compound  symmetry  system  functional  volume [Å³ per atom]  measured
tetragonal Mo3Cr2  P4/mmm  -  mBEEF  13.7  -
monoclinic In2Ga3P5  Cm  -1.2% uniaxial strain along [010]  GFN1-xTB (tight binding)  23.5  -
monoclinic LuTaSe4  P2/c  -  PBEsol  23.6  -
hexagonal ZnS  P63mc  at 7.5 GPa  Stillinger-Weber (force field)  18.6  ZnS (16-layer polytype, P63mc) at ambient pressure: volume 19.78 Å³/atom (diffraction)
trigonal PtCoNi  P3m1  -  SevenNet-0 (machine-learned potential)  12.8  -
hexagonal NbNi6Ge6  P6/mmm  -  optB88-vdW  13.6  -
Sb6SeS5  P1  at 0.5 GPa  rev-vdW-DF2  26.4  -
TaPd7  I4/mmm  -  EAM (force field)  15.2  -
cubic In2Se  Pn-3m  -  SOGGA11  62.1  -
cyclododecasulfur (S)  -  -1.5% biaxial strain in the (001) plane  r²SCAN+D3(BJ)  25.0  unstrained S (Pnnm): volume 26.05 Å³/atom (diffraction)
cubic Ba2UCdO6  Fm-3m  -  HSE06  16.1  -
rhombohedral SrHgS2O8  R-3  -  SevenNet-l3i5 (machine-learned potential)  13.5  -
monoclinic HfTiVSe6  Cm  -  rev-vdW-DF2  22.1  -
TiIrNi2Ge2  P4mm  -  PET-OMat-S (machine-learned potential)  13.8  -
Nb5V2  R-3m  -  PBEsol  16.2  -
rhombohedral MoAl5  R-3c  -  PET-MAD-S 1.6 (machine-learned potential)  15.1  volume 15.47 Å³/atom (diffraction)